Computed values

- Nb$_{2}$SC MAX phase [#194], neutral missing niobium atom (v$_\text{Nb}$), vs. pure elements, 32 atoms/cell: DFT-PBE (remark: doubtful: it includes the strain energy of another functional's geometry) ΔE$_{f}$ 1.2 eV
- NbSe$_{2}$ [#194]: PBE+D3(BJ) V/N 21 Å³ per atom; vs observed: volume = 21.44 Å³/atom (diffraction)
- Ni$_{2}$CoFe$_{2}$ [#107], (110) face, d$_{slab}$ = 6.9 Å: DFT-PBEsol calculated electronic band gap 0.0 eV
- rock-salt SrTe, (110) face, d$_{slab}$ = 11.9 Å: DFT-r2SCAN E$_{vac}$ − E$_{CBM}$ 2.4 eV; vs observed: SrTe (Fm-3m): electron affinity = 2.4 eV (temperature dependence of conductivity and thermionic emission)
- Al$_{3}$NbTi$_{2}$ [#164], (10-10) face, d$_{slab}$ = 15.6 Å: DFT-PBEsol E$_{vac}$ − E$_{F}$ 4.1 eV
- Mo$_{3}$WTa$_{3}$ [#160]: DFT-PBEsol lattice parameter a 4.501 angstrom, cell parameter along the c axis 19.45 angstrom
- NiTeSe [#156], (11-20) face, d$_{slab}$ = 7.4 Å: DFT-PBEsol ⟨d$_{NN}$⟩ 2.365 angstrom, geometric slab thickness excluding atomic radii 5.840 angstrom, minimum interatomic distance 2.293 angstrom
- ZrHfCN [#160]: DFT-PBE (remark: doubtful: it includes the strain energy of another functional's geometry) formation energy per atom -1.5 eV/atom